First-principles data

Within HSEsol, Ba₃Ca₃P₂S₄ (space group P-62m) is found to have a formation energy from the elements of -1.84 eV/atom. RbLi6Se3 (space group R-3m) was studied in r2SCAN, where its density ρ equals 2.55 g/cm^3, its formation energy ΔEcp relative to the most competing phases equals 104 meV per atom, its cohesive energy equals 2.96 eV/atom and its N(EF) equals 0.08 per eV per atom. Within r2SCAN, Fe(OH)₂F (space group Cc) is found to have a maximum local magnetic moment of 3.88 μ_B, a Js of 0.00 T and an E(lowest non-FM order) − E(FM) of -225 meV per magnetic atom. Y₃Mn₃Ga₂Si (space group P-62m) was studied in r2SCAN, where its maximum local magnetic moment equals 3.90 μ_B, its Js equals 0.00 T, its absolute DOS spin polarization at EF equals 0.0 % and its E(lowest non-FM order) − E(FM) equals -152 meV per magnetic atom. Within r2SCAN, Heusler Ru₂NbGa is found to have a ratio of the DOS at EF to the average DOS on the emptier side of 0.090 and an avg. density of states g(E) (emptier side) of 0.47 per eV per atom. BaAc₂SeF₆ (space group P-3m1) was studied in r2SCANh, where its atomic volume equals 18.8 A^3/atom. Within PBE0, Li2CO3 (space group Cmc21) is found to have a calculated Eg (direct) of 8.31 eV, a density ρ of 2.15 g/cm^3 and a formation energy ΔEcp relative to the most competing phases of 29 meV per atom. In the lab, Li2CO3 (C2/c) shows an optical gap of 7.5 eV (roughly, between 7.1 and 7.6 eV by the onset's assumed shape, at 295 K, by reflection electron energy loss spectroscopy) and a density of 2.11 g/cm³ (273 K). GdCrF₆ (space group Fm-3m) was studied in PBE, where its magnetization M equals 0.50 Bohr magnetons per atom. PdS₂Cl₆ (space group P-1) was studied in r2SCAN+rVV10, where its density ρ equals 2.84 g/cm^3, its formation energy ΔEcp relative to the most competing phases equals 4 meV per atom and its cohesive energy equals 2.52 eV/atom. Within r2SCAN+rVV10, BaPd3Zn5 (space group Cmcm) is found to have a formation energy from the elements of -0.43 eV/atom. GeH₂As₂O₈·H₂O (space group P1) was studied in r2SCAN+rVV10, where its formation energy from the elements equals -1.32 eV/atom. Within r2SCAN+U, FeScNb2O8 (space group P2/c) is found to have an atomic volume of 11.3 A^3/atom. Within r2SCAN, AgAlB₄S₈ (space group C2) is found to have a formation energy from the elements of -0.53 eV/atom. Na₂MnSnS₄ (space group I-4) was studied in HSE06, where its calculated band-gap energy equals 2.92 eV. As measured, NaSn0.5Mn0.5S2 (alloy, trigonal, R-3m) has a band gap of 0.7 eV. Within r2SCAN+rVV10, NiMnO2(OH)2 (space group P21/c) is found to have a magnetization M of 0.12 Bohr magnetons per atom. KAuTe (space group P63/mmc) was studied in r2SCAN+rVV10, where its formation energy from the elements equals -0.73 eV/atom.